DFT results

DFT-PBEsol run on GaAl₄N₂P₃ in I-4m2, +1% strain applied along the [001] axis finished: volume = 16 Å³ per atom
EAM (force field) run on Ta₃Ni₄ in I4/mmm (remark: doubtful: it relaxed to a cell whose proportions differ from the given one's by over 8%) finished: volume = 14 Å³ per atom
DFT-PBEsol run on MnPt₅ in Cmmm finished: volume = 15 Å³ per atom
BEEF-vdW run on RuPt₃ in P4/nmm, pressure: 2.5 GPa finished: volume = 15 Å³ per atom
DFT-HSE06 run on SiO2 in P6322, -2.4% uniaxial strain along [11-20] finished: volume = 16 Å³ per atom [lab value: unstrained SiO2 (P3221): volume 12.56 Å³/atom (diffraction)]
SevenNet-0 (machine-learned potential) run on CoAuSn₆ in R-3 finished: volume = 25 Å³ per atom
r²SCAN+D3(BJ) run on SiSe in Imma finished: volume = 26 Å³ per atom
DFT-PBEsol run on La₂CoPt₃Ge₄ in P-4m2, ferromagnetic configuration finished: volume = 19 Å³ per atom